With DFT-PBE, we obtain for ZnS [P63/mmc] an energy per atom referenced to form 1 in space group P63mc of 335.5 meV per atom.
With MS2, we obtain for tetragonal NiZn a DOS near EF (about ±0.2 eV) of 0.317 states/eV per atom and an average Fermi velocity of 7.193 10⁵ m/s.
Calculations on BaTiO3 [Amm2] with DFT-HSE06 yield a calculated minimum vertical band gap of 3.932 eV. In experiments on BaTiO3 (P4mm), the smallest direct gap is 3.05 eV (298 K, optical absorption).
Calculations on Ru4TaTi2W [#123] with DFT-PBE yield a V/N of 15.1 Å³/atom.
Calculations on BiCuOSe [#129] (+1.6% uniaxial strain along [100]) with DFT-PBE yield a lattice parameter c of 9.016 Å, a crystal density of 8.576 g/cm^3, a mean nearest-neighbor separation of 2.432 Å, a minimum distance from Se to its nearest neighbors of 2.519 Å and a maximum first-shell bond length around selenium of 2.534 Å. Experimentally, unstrained BiCuOSe (ZrCuSiAs type, P4/nmm) has a density of 8.9 g/cm³ (298 K, theoretical density from lattice parameters). Experimentally, unstrained BiCuOSe (tetragonal layered, LaFeAsO-type, P4/nmm) has a = 3.928, c = 8.931 Å (298 K, powder XRD).
Calculations on Fe4MnV [#187] (+3% biaxial strain in the (0001) plane) with DFT-PBEsol (remark: doubtful) yield a V/N of 11.9 Å³/atom.
With r2SCAN+D3(BJ), we obtain for MgCdZnS3 [P3m1] (+1.2% biaxial strain in the (0001) plane) a calculated minimum vertical band gap of 2.086 eV.
Calculations on MoSe4W [#11] with PBE+D3(BJ) yield a crystal density of 8.127 g/cm^3, a mean nearest-neighbor separation of 2.543 Å, a cell parameter a of 5.915 Å, a unit-cell parameter b of 3.280 Å, a lattice parameter c of 12.59 Å and a β (conventional cell) of 94.72 deg.
With MACE-MPA-0 (machine-learned potential), we obtain for Cs2N2SeZn3 [#191] an enthalpy of formation of -0.14 eV atom⁻¹.
Calculations on As2Ge2STe4 [#8] with DFT-r2SCAN yield an enthalpy of formation of 0.01 eV atom⁻¹.
Calculations on Co2NiSi2V [#11] (+1% uniaxial strain along [001]) with PET-OMat-S (machine-learned potential) yield a strain-induced change in total energy of 0.782 meV per atom and a uniaxial stress (tension positive) of 2.194 GPa.
With PET-OMat-S (machine-learned potential), we obtain for HfZr4N5 [R-3m] (-2% biaxial strain in the (0001) plane) a V/N of 11.8 Å³/atom.
With PET-OMat-S (machine-learned potential), we obtain for Ru3Si [#225] a V/N of 13.7 Å³/atom.
Calculations on Cd8Se3Te5 [#6] (-1.2% uniaxial strain along [010]) with MACE-MPA-0+D3(BJ) (machine-learned potential) yield a V/N of 32.5 Å³/atom.
Calculations on RhCuAl2 [P4/mmm] with DFT-PBE yield a Debye temperature ΘD from the average sound velocity of 427.5 K.
With PET-OMat-S (machine-learned potential), we obtain for CHf3N2 [#71] (remark: without LO-TO splitting) a maximum zone-center phonon frequency (no LO-TO splitting) of 603 cm⁻¹.